First-principles data

Si6CSn4Ge in P1 was studied in r²SCAN, where its volume equals 22.5 Å^3/atom.
Co3AgCu4 in P2/m, #10 was studied in PET-OMat-S (machine-learned potential), where its volume equals 12.3 Å^3/atom.
TaMoN in P4/nmm, #129 was studied in PET-OMat-S (machine-learned potential), where its volume equals 12.5 Å^3/atom. In the lab, it shows a volume of 12.34 Å³/atom (diffraction).
HgZnSeTe in P1, #1 (P1 atomic arrangement with 58% mixed pairs) was studied in MACE-MPA-0+D3(BJ) (machine-learned potential), where its volume equals 28.7 Å^3/atom.
Sr2TaNO3 in Immm (at 6 GPa) was studied in PET-MAD-S 1.6 (machine-learned potential), where its volume equals 14.1 Å^3/atom.
Sn2GeZnO4 in Pm was studied in rVV10, where its volume equals 18.2 Å^3/atom.
Within HSE06+D3, C16H12Se2 in P21/c, #14 is found to have a volume of 11.4 Å^3/atom.
Within r²SCAN, V3Ni4 in I4/mmm, #139 is found to have a volume of 11.6 Å^3/atom.
TaNiCo4 in F-43m, #216 was studied in optB88-vdW, where its volume equals 11.8 Å^3/atom.
Within r²SCAN+D3(BJ)-ATM, tricopper nitride in Pm-3m, #221 (biaxial ε∥ = -1.6%, (110) plane) is found to have a volume of 13.3 Å^3/atom. In experiments on unstrained Cu3N (Pm-3m), the volume is 13.87 Å³/atom (diffraction).
Within HSE06+D3, C38H22 in P21/c, #14 is found to have a volume of 10.5 Å^3/atom. Experimentally, C38H22 (P21/c) has a volume of 10.64 Å³/atom (173 K, diffraction).
Within HSE, cadmium silicon diphosphide in I-42d, #122 (-1.6% uniaxial deformation along [110]) is found to have a volume of 21.1 Å^3/atom.
Within r²SCAN+D3(BJ), Sn4SSe6Te in P3m1, #156 is found to have a volume of 26.6 Å^3/atom.
Within GGA-PBEsol, Co2CuAl4 in I4/mmm, #139 is found to have a volume of 13.3 Å^3/atom.
Hf2NbFe4Ge4 in Immm, #71 was studied in GGA-PBEsol, where its volume equals 14.3 Å^3/atom.
GdSn3 in Pm-3m, #221 was studied in PBEsol+U (remark: not the ground state), where its volume equals 25.2 Å^3/atom. As measured, it has a volume of 25.46 Å³/atom (diffraction).
Within r²SCAN+rVV10, HfZrS2Se2 in Pm, #6 is found to have a volume of 24.0 Å^3/atom.
La2Ni4GaAl3 in P-4m2, #115 was studied in GGA-PBEsol, where its volume equals 17.1 Å^3/atom.
Within GGA-PBEsol, AlTa3 in Immm, #71 is found to have a volume of 17.3 Å^3/atom.
TiSnS2Se2 in Cm, #8 (-1.6% uniaxial deformation along [010]) was studied in rVV10, where its volume equals 23.7 Å^3/atom.
stannite-type Cu2HgSnSe4 was studied in AM05, where its volume equals 25.1 Å^3/atom. Experimentally, Cu2HgSnSe4 (I-42m) has a volume of 24.25 Å³/atom (diffraction).
Within rev-vdW-DF2, elemental chlorine in Cmce, #64 is found to have a volume of 25.6 Å^3/atom. In the lab, it shows a volume of 29.12 Å³/atom (160 K, diffraction).
Ge4Sn4S2Te5Se in P2/m (+3% biaxial strain in the (001) plane) was studied in GGA-PBEsol, where its volume equals 26.5 Å^3/atom.
Within r²SCAN, Cd2HgSSe2 in Cmc21, #36 is found to have a volume of 28.0 Å^3/atom.